Computed values

Formula; Space group; System; Theory; Remark; Result; measured
trigonal EuInAlGe2; P3m1, no. 156; -; PBEsol; -; magnetization M 1.38 μB per atom; -
rhombohedral CdHg2Zn2Se5; R3m, no. 160; on the lattice of CdHg2Zn2S5; r²SCAN; without LO-TO splitting; highest-frequency Γ mode without LO–TO splitting 270 cm-1; -
orthorhombic Nb3MoW; Cmcm, no. 63; -; HSE06; -; computed band gap 0.00 eV; -
cubic BaSi2; -; +1.5% uniaxial strain along [001], other dimensions held; PBEsol; -; lowest zone-center optical phonon frequency (negative if imaginary) 53.41 cm-1; -
orthorhombic PdAgO2; Pmmm, no. 47; -1% biaxial strain in the (001) plane; MACE-MPA-0 (machine-learned potential); without LO-TO splitting; highest-frequency Γ mode without LO–TO splitting 478 cm-1; -
Ga3AlN4; P3m1; +1.2% biaxial strain in the (0001) plane; PBEsol on HSE06 bands + spin-orbit coupling; -; "electron mobility (directional average, 300 K) 1331 cm²/(V s); average electron mobility μ_e parallel to the strain plane at room temperature 1437 cm²/(V s); 300 K electron mobility, perpendicular to the plane of strain 1119 cm²/(V s); directionally averaged hole mobility at room temperature 39.96 cm²/(V s); ⟨μ_h⟩ in the strained plane (300 K) 42.66 cm²/(V s); μ_p normal to the strained plane at room temperature 34.56 cm²/(V s)"; Al0.25Ga0.75N (alloy, amorphous): electron mobility = 63.1 cm²/(V s) (film, 4.6e+10 carriers per cm³, Hall mobility, undoped, pulsed laser deposited)
Ta; Im-3m; -; PBEsol; -; "DOS near E_F (about ±0.2 eV) 1.330 states/eV per atom; mean magnitude of the group velocity on the Fermi surface 6.058 10⁵ m/s; ħω_p (directional average) 9.091 eV; product of resistivity and electron mean free path, averaged over directions 4.135 10⁻¹⁶ Ω m²"; plasma energy = 7.2 eV (295 K, Drude fit)
monoclinic AgHgPTe4; Pc, no. 7; -; r²SCAN; doubtful; "mean clamped-ion dielectric constant 13.31; n_∞ (orientational average) 3.648"; -